Simulation summary

When Pb substituting for Zr in K2NiF4-type Ba2ZrO4 (on 1 of 5 sublattice sites) is calculated with r2SCAN meta-GGA, the theoretical max. energy gap near EF is 3.516 eV and the theoretical energy gap between occupied and unoccupied states is 3.516 eV.
We ran DD-r2SCANH on Hg2Zn6SeS7 (space group P1) (middle pair) and found that its theoretical max. energy gap near EF is 2.297 eV and its theoretical energy gap between occupied and unoccupied states is 2.297 eV.
When AgAl3As2Te2 (space group P-4m2) is calculated with HSE06 hybrid DFT, the theoretical max. energy gap near EF is 1.597 eV and the theoretical energy gap between occupied and unoccupied states is 1.597 eV.
When a neutral S vacancy (site 2 of 5) in ordered Cd0.2Zn0.8S (space group Cm) (supercell size: 30 atoms) is calculated with r2SCAN+rVV10, the theoretical max. energy gap near EF is 2.271 eV and the theoretical energy gap between occupied and unoccupied states is 2.271 eV. As measured, Cd0.2Zn0.8S (alloy, F-43m) has a band gap of 3.25 eV (film, 190 nm, optical absorption).
We ran TASK on Y2C3N6 (space group C2/m) and found that its theoretical max. energy gap near EF is 3.867 eV and its theoretical energy gap between occupied and unoccupied states is 3.867 eV.
We ran HISS on Li substituting for Na (4-fold site) in Na2Ga2O2SSe (space group Pm) (on 1 of 8 sublattice sites) and found that its theoretical max. energy gap near EF is 4.143 eV and its theoretical energy gap between occupied and unoccupied states is 4.143 eV.
We ran r2SCAN meta-GGA on a sheet of GeO and found that its theoretical max. energy gap near EF is 3.197 eV and its theoretical energy gap between occupied and unoccupied states is 3.197 eV.
We ran BEEF-vdW on Zr substituting for In (site 1 of 2) in CdIn2SeTe3 (space group P1) (on 1 of 10 sublattice sites) (remark: doubtful: the moment doesn't fit the electron count, so bands are partly filled on this k-mesh) and found that its theoretical max. energy gap near EF is 1.088 eV and its theoretical energy gap between occupied and unoccupied states is 0.000 eV.
When a neutral O vacancy (2-fold site) in AuAsO3 (space group C2/m) (30-atom cell) is calculated with HSE06 hybrid DFT, the theoretical max. energy gap near EF is 0.457 eV and the theoretical energy gap between occupied and unoccupied states is 0.457 eV.
When Bi substituting for Te (site 1 of 2) in SrCa5Te6 (space group C2/m) (on 1 of 18 sublattice sites) is calculated with r2SCAN meta-GGA, the theoretical max. energy gap near EF is 1.618 eV and the theoretical energy gap between occupied and unoccupied states is 0.000 eV.
When Se substituting for Te (site 1 of 2) in W3S4Te2 (space group Cm) (on 1 of 6 sublattice sites) is calculated with HSE12, the theoretical max. energy gap near EF is 1.502 eV and the theoretical energy gap between occupied and unoccupied states is 1.502 eV.
When BeCd3Zn2Te6 (space group P1) is calculated with DD-r2SCANH, the theoretical max. energy gap near EF is 2.277 eV and the theoretical energy gap between occupied and unoccupied states is 2.277 eV.